Formula & Symmetry & Case & Theory & Remark & Result & observed \\
\hline
Cd$_3$SO$_6$ & P2$_1$/m, monoclinic & - & HSE06@PBE & - & calculated band gap E$_g$ 1.62 eV & - \\
LiHNb$_2$O$_6$ & R3, rhombohedral & at 1.5 gigapascals & TPSS & doubtful: the k-points may have missed a band edge, or a crossing of bands & electron band mass 1.71 m_e & - \\
cubic CaZrO3 & Pm-3m & started as Pm-3m & DFT-PBE & - & lattice constant a 4.138 Å; theoretical density 4.202 g cm⁻³; nearest-neighbor distance averaged over all atoms 2.240 Å; smallest separation between any zirconium atom and another atom 2.069 Å & a = 4.02 Å (diffraction); CaZrO3 (perovskite type, Pnma): density = 4.621 g/cm³ (X-ray cell volume) \\
Fe$_4$PtNi$_3$ & C2/m, monoclinic & (001) in-plane biaxial strain of +1.5% & SevenNet-0 (machine-learned potential) & - & average volume per atom 11.9 Å³ per atom & - \\
tetragonal NaNbO3 & P4/mbm & +2% biaxial strain in the (110) plane, other dimensions held & DFT-PBE & doubtful & electron band mass 0.42 m_e & - \\
cubic perovskite PbSnO$_3$ & Pm$\bar{3}$m, cubic & - & SCAN & - & average volume per atom 13.5 Å³ per atom & PbSnO3 (Fd-3m): volume = 15.39 Å³/atom (diffraction) \\
orthorhombic Mg2Cd2SSeTe2 & Pmm2 & - & DFT-PBEsol & - & electron band mass 0.14 m_e & - \\
B2 YZn & Pm$\bar{3}$m, cubic & - & DFT (LDA) & - & electronic DOS in a window of about ±0.2 eV centered on the Fermi energy 1.162 states/eV per atom; mean Fermi speed 2.776 10⁵ m/s; Hill-averaged shear modulus G$_H$ 29.29 GPa; Young's modulus (Voigt–Reuss–Hill average) 76.80 GPa; C$_{11}$ 85.63 GPa; C$_{12}$ 58.89 GPa & C11 = 99.7 GPa (single crystal, single-crystal measurement), C12 = 46.5 GPa (single crystal, single-crystal measurement) \\
GeSiN$_2$O & Cm, monoclinic & - & GW (G0W0@PBEsol) & - & calculated E$_g$^dir 6.043 eV & - \\
WSnTe$_4$ & P3m1, trigonal & at 1.5 gigapascals & rev-vdW-DF2 & - & average volume per atom 27.3 Å³ per atom & - \\
kesterite-type Cu$_2$ZnSnS$_4$ & - & (001) in-plane biaxial strain of -1.6% & PET-OMat-S (machine-learned potential) & - & average volume per atom 20.1 Å³ per atom & unstrained Cu2ZnSnS4 (I-4): volume = 20.02 Å³/atom (293 K, diffraction) \\
ordered Sn$_{0.375}$Ge$_{0.625}$ & Pm, monoclinic & - & DFT-PBEsol & - & lattice constant a 7.340 Å; b 4.244 Å; c-axis length 13.91 Å; theoretical density 5.512 g cm⁻³; nearest-neighbor distance averaged over all atoms 2.565 Å; β (conventional cell) 90.06 deg & - \\
ZrO$_2$ & P4$_2$/nmc, tetragonal & uniaxial strain ε = +1.2% along [001] & RPBE & - & strain energy 1.048 meV atom⁻¹; longitudinal stress in uniaxial tension (+) or compression (−) 2.347 GPa & - \\
NaLiTaNbO$_6$ & R3, rhombohedral & (10$\bar{1}$0) plane strained biaxially by +2%, remaining dimensions unchanged & mBJ & - & calculated band gap E$_g$ 3.97 eV & - \\
ordered Mg$_{0.125}$Zn$_{0.875}$O & Cm, monoclinic & uniaxial strain ε = +3% along [100] & PET-OMat-S+D3(BJ) (machine-learned potential) & - & strain energy 4.526 meV atom⁻¹; longitudinal stress in uniaxial tension (+) or compression (−) 4.000 GPa & - \\
TiTaNbRu$_3$ & Pmm2, orthorhombic & (001) in-plane biaxial strain of -2.25% & DFT-r2SCAN & - & electronic DOS in a window of about ±0.4 eV centered on the Fermi energy 0.661 states/eV per atom; ⟨σ$_∥$⟩ (tension positive) -8.897 GPa & - \\
Sr$_2$TiRuO$_6$ & P4/mmm, tetragonal & - & DFT-PBE & - & electronic DOS in a window of about ±0.2 eV centered on the Fermi energy 0.349 states/eV per atom & - \\
CrGeTe$_3$ & - & nanosheet, biaxially strained in plane by -1.2% & DFT-PBEsol & - & IP 4.70 eV & - \\
GaIn$_2$P$_2$As & P3m1, trigonal & - & HSE06@PBE & - & calculated band gap E$_g$ 1.23 eV & - \\
L10 NiFe & P4/mmm & at 3 GPa & PET-OMat-S (machine-learned potential) & - & average volume per atom 11.0 Å³ per atom & NiFe (P4/mmm) at ambient pressure: volume = 11.49 Å³/atom (diffraction) \\
NbSi$_5$C$_6$ & P3m1, trigonal & - & GFN1-xTB (tight binding) & - & electronic DOS in a window of about ±0.4 eV centered on the Fermi energy 0.297 states/eV per atom; Hill-averaged shear modulus G$_H$ 99.67 GPa; Young's modulus (Voigt–Reuss–Hill average) 252.8 GPa; C$_{11}$ 346.4 GPa; C$_{12}$ 120.3 GPa; C$_{13}$ 83.77 GPa & - \\
NaV6O15 & Cm & - & PBE+U & - & average volume per atom 12.7 Å³ per atom & - \\
Ag$_2$ZnSnTe$_4$ & I$\bar{4}$2m, tetragonal & uniaxial [001] strain of -4.5%, laterally clamped & DFT-PBE & - & strain energy 11.45 meV atom⁻¹; longitudinal stress in uniaxial tension (+) or compression (−) -2.486 GPa & - \\
CoAg & R$\bar{3}$m, rhombohedral & uniaxial strain ε = +2.25% along [0001] & MACE-MPA-0 (machine-learned potential) & - & average volume per atom 14.9 Å³ per atom & - \\
WSe2 & - & sheet & DFT-PBE & - & nearest-neighbor distance averaged over all atoms 2.550 Å; thickness between the outermost atoms 3.361 Å; lattice constant a 3.322 Å; average Se-site bond length (3 nearest neighbors) 2.550 Å & - \\
PbSrZr$_2$O$_6$ & P4/mmm, tetragonal & at 9 gigapascals & DFT-PBE & - & ΔV/V$_0$ -5.084 % & - \\
MoSe$_2$ & - & nanosheet, in the unit cell of MoS$_2$ & LDA (VWN) & - & calculated band gap E$_g$ 1.35 eV & - \\
Hg$_4$Zn$_4$S$_7$Se & P3m1, trigonal & - & Stillinger-Weber (force field) & - & C$_{44}$ 24.88 GPa & - \\
Pt$_2$Ni$_2$GeSi$_3$ & P4mm, tetragonal & (001) in-plane biaxial strain of +2% & DFT (LDA) & - & electronic DOS in a window of about ±0.2 eV centered on the Fermi energy 0.287 states/eV per atom & - \\
HfSi$_4$C$_5$ & R3m, rhombohedral & - & GFN1-xTB (tight binding) & doubtful & electron band mass 6.75 m_e & - \\
Os & P63/mmc & +2.25% biaxial strain in the (0001) plane & PET-OMat-S (machine-learned potential) & - & strain energy 31.94 meV atom⁻¹; ⟨σ$_∥$⟩ (tension positive) 15.08 GPa & - \\
Rb$_2$Cu$_2$Cl$_3$Br$_3$ & Cm, monoclinic & - & DFT-PBEsol & - & minimum first-shell distance around Cl 2.302 Å; longest Cl bond length in the first coordination shell 2.496 Å & - \\